rVV10 gives Zn4S3Se in Pm (remark: doubtful: it includes the strain energy of another functional's geometry) an E_f of -0.9 eV atom⁻¹. DFT-LDA predicts that intermetallic Mn2Co3Pt3 in Pmm2 (lattice fixed to that of Mn2Co3Ni3) has a magnetization M of 0.7 Bohr magnetons per atom. hybrid DFT (HSE06) predicts that Ga3LaB4O12 in R32 (lattice fixed to that of LaSc3B4O12) has a theoretical lowest direct band-gap energy E_dir of 5.093 eV. DFT (PBEsol) gives GeCuPF in P4/mmm a bulk modulus of 96 GPa. HSE06@PBE gives wurtzite AgI a theoretical electronic band gap of 2.5 eV. In the lab, it shows a band gap of 2.8 eV. DFT (PBEsol) gives tin silicide (SnSi7) in R3 (6 GPa) a unit cell dimension a of 9.428 Å, a cell length c of 5.595 Å, a crystallographic density Dx of 3.647 g/cm3, a mean nearest-neighbour (NN) spacing of 2.349 Å, a smallest first-neighbour distance of silicon of 2.302 Å and a longest Si–X distance (X = first-shell neighbor) of 2.765 Å. vdW-DF-C09 predicts that marcasite-type RuSb2 (biaxially strained by +2.4% in the (001) plane) (remark: doubtful: the gap is so narrow that the bands may be crossed or inverted) has a theoretical lowest direct band-gap energy E_dir of 0.542 eV. Experimentally, unstrained RuSb2 (orthorhombic marcasite-type, Pnnm) has a smallest direct gap of 0.79 eV (single crystal, along c, infrared reflectivity). DFT (PBEsol) gives zinc-blende GaSb in F-43m (+2% biaxial strain in the (001) plane) an E_strain of 5.164 meV per atom and an average of the two in-plane principal stresses (tension taken as positive) of 1.535 GPa. DFT (r2SCAN) predicts that ZnO in F-43m has a theoretical electronic band gap of 1.1 eV. When it is measured, the band gap is 3.27 eV (zinc blende). DFT (r2SCAN) gives lanthanum palladium antimonide (LaPd2Sb2) in P4/nmm (biaxially strained by +1% in the (100) plane) a cell volume per atom of 23 A^3/atom. hybrid DFT (HSE06) predicts that lithium gallium selenide (LiGaSe2) in Ima2 (remark: doubtful: it includes the strain energy of another functional's geometry) has a relative energy vs. R3m ordering of -41.02 meV per atom. B3PW91 predicts that 2H-WS2 has a theoretical electronic band gap of 2.0 eV. Measurements on it find a band gap of 1.4 eV (2H, bulk, indirect). DFT (PBE) gives Mg2STe in Cm a cell volume per atom of 28 A^3/atom. DFT (PBEsol) predicts that BiLiTeO6 in Imma has an E_f of -1.0 eV atom⁻¹. LDA+U predicts that AlCrO2Cl2 in Pmm2 (+3% axial strain in the [010] direction) has a maximum site-projected spin moment of 2.894 μ_B, an E_strain of 9.011 meV per atom and a uniaxial stress (+ tensile, − compressive) of 6.386 GPa. WC gives hexagonal CdTe a wavenumber of the lowest-lying optical phonon at the Brillouin zone centre (negative if imaginary) of 25.52 cm⁻¹. GW (G₀W₀@PBEsol) gives AlIn2PAs2 in Cm a theoretical lowest direct band-gap energy E_dir of 0.989 eV. DFT (r2SCAN) predicts that C in Fd-3m has a cell volume per atom of 6 A^3/atom. Measurements on it find a volume of 5.67 Å³/atom (323 K, diffraction). PBE+D3(BJ) gives Cu2PI in P-6m2 (3 GPa) a theoretical electronic band gap of 0.0 eV. rev-vdW-DF2 gives InB5As6 in Amm2 (1.5 GPa) a longest As–X distance (X = first-shell neighbor) of 2.088 Å and a (V − V0)/V0 of -4.999 %. DFT (PBEsol) predicts that GeZrO3 in Amm2 has a cell volume per atom of 14 A^3/atom. DFT (PBE) predicts that intermetallic Ru4PtNi3 in P4/mmm has a cell volume per atom of 13 A^3/atom. DFT (PBE) predicts that lanthanum sodium oxide (LaNaO2) in R-3m has a cell volume per atom of 20 A^3/atom. rev-vdW-DF2 predicts that an ultrathin sheet of SnGeSb4Te8 has an electron affinity (EA) of 4.3 eV. PBE+D3(BJ) gives TaMo3S6Se2 in Pm (+2% biaxial strain in the (001) plane, other dimensions held) a mean nearest-neighbour (NN) spacing of 2.446 Å, a smallest first-neighbour distance of sulfur of 2.415 Å and a longest S–X distance (X = first-shell neighbor) of 2.446 Å. DFT (r2SCAN) predicts that NiAs-type ZrTe in P63/mmc (remark: without LO-TO splitting) has a highest-frequency Γ mode without LO–TO splitting of 190 cm⁻¹. DFT (PBE) gives strontium lead zirconium oxide (SrPbZr2O6) in Pmm2 (biaxially strained by +0.8% in the (010) plane) (remark: doubtful) a hole effective mass mh* harmonically averaged over directions of 1.931 mₑ. DFT (r2SCAN) gives Pb2SeTe in P4/mmm (+1.5% axial strain in the [110] direction) a theoretical electronic band gap of 0.5 eV. As measured, unstrained PbSe0.5Te0.5 (alloy, Fm-3m) has a band gap of 0.3 eV (300 K, optical gap). PET-OMat-S (machine-learned potential) gives Al8P3As5 in Amm2 an E_f of -0.5 eV atom⁻¹. HSE06@PBE gives magnesium bromide (MgBr2) in R-3m a theoretical lowest direct band-gap energy E_dir of 5.574 eV. In experiments on MgBr2 (P-3m1), the band gap is 8.2 eV. HSE06@PBE gives mercury zinc sulfide (HgZnS2) in R3m a theoretical lowest direct band-gap energy E_dir of 1.276 eV. PET-MAD-S 1.6 (machine-learned potential) gives tungsten rhenium oxide (WReO6) in P4/mmm a cell volume per atom of 13 A^3/atom.